First-principles data

rVV10 run on C6H4BClF3PO2 [C2/c, #15] (remark: doubtful) finished: hole mass (harmonic mean over directions) = 5.657 m_e
PBEsol run on Lu3O [P63/mcm, #193] finished: density = 10.83 g/cm³, mean distance to the nearest neighbour = 2.344 Å, lattice constant a = 5.915 Å, lattice constant c = 5.472 Å, mean distance from the Lu site to its 2 nearest neighbours = 2.344 Å
r²SCAN+rVV10 run on LaCoNiGa5 [C2/c, #15] (remark: doubtful: it includes the strain energy of another functional's geometry) finished: formation energy = -0.51 eV/atom
LAK run on ScSbSe3, atomically thin sheet finished: mean electron effective mass = 0.44 m_e
PBEsol run on SmLiO2 [R-3m, #166] finished: volume = 15.8 Å³/atom
LAK run on GaSiO3 [P-31m], +1.5% shear strain between [1-100] and [0001] (remark: doubtful: the cell may not be fully relaxed) finished: hole mass (harmonic mean over directions) = 0.615 m_e, energy relative to the unstrained cell = 0.193 meV/atom, shear stress = 0.508 GPa
r2SCAN run on SnHgS2 [P-3m1, #164] finished: mean electron effective mass = 0.33 m_e
r2SCAN run on TaZrSe2 [P63/mmc, #194] finished: formation energy = -0.61 eV/atom
GW (G0W0@PBEsol) run on B2PAs [R3m, #160], +2.4% (10-10) biaxial strain finished: calculated band gap = 1.41 eV
PET-MAD-S 1.6+D3(BJ) (machine-learned potential) run on C4Br6 [C2/m, #12] (remark: without LO-TO splitting) finished: highest zone-center phonon frequency = 2156 cm-1
rVV10 run on C28F14S2 [P-1, #2] finished: formation energy = -0.57 eV/atom
PBEsol run on L10 NiPt [P4/mmm], +2.4% biaxial strain in the (100) plane, other dimensions held finished: mean distance to the nearest neighbour = 2.651 Å, shortest distance from Ni to its first shell of neighbours = 2.651 Å, longest distance from Ni to its first shell of neighbours = 2.744 Å
r2SCAN run on elpasolite Cs2NaScCl6, +2% (001) biaxial strain (remark: doubtful) finished: hole mass (harmonic mean over directions) = 1.845 m_e
PBEsol run on LaNiSn [P63/mmc] finished: formation energy = -0.59 eV/atom
r²SCAN+D3(BJ) run on Zr3PtS8 [P-3m1] finished: mean electron effective mass = 0.65 m_e
rVV10 run on Ag3Sn5 [Cm, #8] finished: calculated band gap = 0.00 eV
PET-MAD-S 1.6 (machine-learned potential) run on CsPo [P63/mmc, #194] finished: shear modulus (Hill average) = 4.93 GPa, Young's modulus (Hill average) = 13.07 GPa, Poisson's ratio (Hill average) = 0.327, longitudinal speed of sound in a polycrystal = 1.942 km/s, transverse speed of sound in a polycrystal = 0.986 km/s, elastic Debye temperature = 85.98 K
r2SCAN run on TaNb2MoW12 [Fmmm], at 4 GPa finished: volume = 16.0 Å³/atom
PBEsol run on Ga6AlPSb6 [Imm2, #44], -1% (001) biaxial strain finished: volume = 26.9 Å³/atom
MS2 run on ZnSnS [P3m1, #156], at the lattice parameters of HgSnS finished: density of states within about 0.2 eV of the Fermi level = 0.358 states/eV per atom, mean Fermi velocity = 6.324 10⁵ m/s
optB88-vdW run on CaPt2GaPb [P4/nmm, #129] finished: calculated band gap = 0.00 eV
MACE-MPA-0 (machine-learned potential) run on Na4SeO5 [I4, #79] finished: volume = 13.3 Å³/atom
PBEsol run on PbHg3S4 [P-43m, #215] finished: bulk modulus = 53 GPa
PBEsol run on CdZn3Se4 [P-4m2, #115] finished: calculated band gap = 0.94 eV; vs expt.: CdZn3Se4 (alloy, F-43m): band gap = 2.46 eV (film, 15 K, photoluminescence)
PET-OMat-S (machine-learned potential) run on CrRuFeGa [F-43m, #216] finished: bulk modulus = 193 GPa
r2SCAN run on Ag2HfSe3 [C2/m, #12], at a pressure of 1 GPa finished: volume = 23.2 Å³/atom
TASK run on Sr3As2 [Immm, #71] finished: hole mass (harmonic mean over directions) = 0.810 m_e
MACE-MPA-0 (machine-learned potential) run on Cd3Hg2ZnS6 [P3m1, #156] (remark: without LO-TO splitting) finished: highest zone-center phonon frequency = 291 cm-1
HSE06 run on Ta4Nb2C3 [P3m1] finished: calculated band gap = 0.00 eV
r2SCAN run on GaO [Imm2, #44] finished: bulk modulus = 73 GPa
PBEsol run on Pb2SnCdTe4 [C2/m, #12], at the lattice parameters of Pb2SnZnTe4 finished: mean distance to the nearest neighbour = 3.048 Å, mean distance from the Cd site to its 6 nearest neighbours = 2.998 Å
HSE06 run on KCO2H [Cmcm, #63] finished: longest distance from K to its first shell of neighbours = 3.524 Å